According to r²SCAN, the (001) surface of YAlGe (space group Cmcm) has an E_surf of 1.16 J m⁻².

According to RPBE, Au3In on Ag(111) at a strain of −1.5%, a temperature of 250 °C and a pressure of 1 Pa (remark: counted from water less hydrogen) has an O adsorbate energy of 2.11 eV.

At the DFT code (LDA) level, CN/3C-SiC(111) (Si face, ε = +2.5%) shows an E_graft of 0.149 eV per site, an ionization potential (IP) of 10.6 eV and an electron affinity (EA) of 9.44 eV.

At the r²SCAN level, HgZr2AsTe2 (space group P-3m1) shows a volume per atom of 28.2 Å3/atom.

According to r²SCAN+rVV10, an In_Sn center in ThSn2O4 (space group I4/mmm) has a room-temperature emission bandwidth of 0.38 eV and a defect electron-phonon coupling strength (Huang-Rhys S) of 10.2.

According to HSE, WO3 (space group P21/c) has a computed minimum direct band gap of 3.11 eV. When WO3 (monoclinic, P21/c) is measured, the band gap is 2.8 eV.

At the r²SCAN level, Ti5Sn3C3 (space group R3m) shows a formation energy with respect to competing phases of 37 meV/atom and a density of states at the Fermi energy of 0.29 per eV per atom.

According to VASP (PBEsol), Cu Σ5(100) twist with Ti and Y has an interfacial separation energy of 2.66 J m⁻² and an energy change on solute segregation of -1.04 eV per solute.

According to GGA-PBEsol, Lu3InSe6 (space group Fdd2) has a magnetic moment of 0.00 μ_B/atom.

At the PySCF (PBE-D3) level, the AsH3 molecule on a silicon–germanium surface dimer of (100)-oriented silicon strained by +3% shows a binding energy for molecular adsorption of 0.738 eV, a barrier height for hydrogen transfer of 0.321 eV, a BE of the dissociated adsorbate of 2.26 eV and an energy gain from molecular to dissociative adsorption of 1.52 eV.

At the r²SCAN level, a (311)-oriented surface of CuAl7As8 (space group F-43m) shows an E_surf of 0.94 J m⁻².

At the r²SCAN+D4 level, AgXeI (space group P4/nmm) shows a density ρ of 4.84 g/cm^3.

At the r²SCAN level, HfSi2 (space group Pmmn) shows a volume per atom of 16.3 Å3/atom. In the lab, HfSi2 (Cmcm) shows a volume of 16.23 Å³/atom (diffraction).

According to r²SCAN+rVV10, ThHfSb (space group I4/mmm) has an enthalpy of formation of -0.69 eV per atom.

According to r²SCAN, a (10-11)-oriented surface of DyIr3B2 (space group P6/mmm) has an E_surf of 1.98 J m⁻².

According to r²SCAN, RbGaF4 (space group Pmmn) has an enthalpy of formation of -3.02 eV per atom.

According to PBE with harmonic transition-state theory and trapping, H in W containing 8 ppm Zr at 280 °C has a log₁₀[D_app/(m² s⁻¹)] of -8.495 and a log10 of the permeability in mol m⁻¹ s⁻¹ Pa^(−1/2) of -17.87.

At the HSE level, RuCO3 (space group R-3c) shows a computed minimum direct band gap of 3.02 eV.

At the Golden-rule ionisation rates on PBE orbitals with energies corrected to HSE06 level, a zb-BN layer (thickness d = 21 µm, doping N = 2 × 10¹⁵ cm⁻³) shows an Eth,h of 7.93 eV.

At the r²SCAN level, the (110) surface of AlSbO4 (space group I41md) shows an E_surf of 1.49 J m⁻².

According to r²SCAN, CsBeScTe3 (space group Cmcm) has a magnetic moment of 0.00 μ_B/atom.

According to HSE (33% exact exchange), SnS with 10^18.75 sodium dopant atoms per cubic centimetre, synthesized at 480 °C with the anion share set to 1 has a thermal ionisation energy of the acceptor of 0.00140 eV.

According to the study of doping limits (r²SCAN, against HSE06's band edges), SrCeCu2O4 (space group C2/c) has an n-type pinning energy below the CBM of 0.87 eV.

According to r²SCAN, Sr2CoO4 (space group I4/mmm) (remark: the magnetic order is undecided) has a magnetic moment of 0.31 μ_B/atom.